Simulation summary

Mo2SSe3 in P3m1, No. 156 (+1.5% equibiaxial strain in (0001)) was studied in GFN1-xTB (tight binding) (remark: doubtful: it relaxed to a cell whose proportions differ from the given one's by over 8%), where its volume equals 20.1 Å³/atom.

Within PET-OMAD-S (machine-learned potential), zinc-blende SiGe is found to have a volume of 21.2 Å³/atom.

Within PET-MAD-S 1.6 (machine-learned potential), TaNbC2 in P-6, No. 174 (pressurized to 4 GPa) is found to have a volume of 12.0 Å³/atom.

Within PET-OMAD-S (machine-learned potential), Sn7Si5 in P3m1, No. 156 (-3% equibiaxial strain in (0001)) is found to have a volume of 27.0 Å³/atom.

Within PET-OMat-S (machine-learned potential), TiCrN2 in P-3m1 is found to have a volume of 9.2 Å³/atom.

Experimentally, ZrSiTe (P4/nmm) has a volume of 21.66 Å³/atom (295 K, diffraction). ZrSiTe in P4/nmm was studied in MACE-MPA-0+D3(BJ) (machine-learned potential), where its volume equals 20.4 Å³/atom.

Tl6VNbO8 in Amm2, No. 38 (+1.6% equibiaxial strain in (001)) was studied in PBE, where its volume equals 22.1 Å³/atom.

HgCd7S6Te2 in P3m1, No. 156 (-1% equibiaxial strain in (0001)) was studied in Stillinger-Weber (force field), where its volume equals 26.5 Å³/atom.

Measurements on unstrained TiO (C2/m) find a volume of 10.80 Å³/atom (diffraction). α-TiO in C2/m, No. 12 (-1% equibiaxial strain in (001)) was studied in LDA, where its volume equals 10.1 Å³/atom.

Mg3H4Se5 in P-3m1, No. 164 (pressurized to 6 GPa) was studied in PBE+D3(BJ), where its volume equals 15.6 Å³/atom.

Within PBE, Pb3CdS4 in R-3m (+2% biaxial strain in the (0001) plane) is found to have a volume of 25.9 Å³/atom.

Within WC, Sr2HfTiO6 in I4/m, No. 87 is found to have a volume of 12.6 Å³/atom.